Computed values

At the SevenNet-l3i5 (machine-learned potential) level, CaZn3O4 in R3m (-2.4% axial strain in the [11-20] direction) shows an atomic volume of 13.5 Å^3/atom. According to HSE06@PBE, Ga5AlP4As2 in P3m1 (+0.8% axial strain in the [11-20] direction) has a theoretical minimum direct band gap of 1.491 eV. According to PET-OMAD-S+D3(BJ) (machine-learned potential), ZnIn2Se4 in Aem2 has an atomic volume of 25.1 Å^3/atom. Measurements on ZnIn2Se4 (I-4) find a volume of 26.60 Å³/atom (diffraction). According to SCAN, NaCl-type NdS (+1.2% axial strain in the [001] direction) has a net magnetic moment μ of 1.77 μ_B/atom. According to PBE, GeSb2Te4 in I-4m2 has a mass density of 6.095 g/cm³, a mean distance to the closest neighbouring atom of 3.021 angstrom, a lattice parameter a of 6.102 angstrom, a lattice constant c of 12.10 angstrom and an average distance from the Te site to its first coordination shell of 3.046 angstrom. When GeSb2Te4 (stable, layered, R-3m) is measured, the density is 6.467 g/cm³ (calculated from lattice parameters). According to PBEsol, KInClBr in P4mm has an atomic volume of 27.9 Å^3/atom. According to revPBE, BaHfO2S in P4mm has an electron effective mass of 0.57 m_e. At the PBEsol level, ScGaAl2O6 in P-3m1 shows an electron effective mass of 0.43 m_e.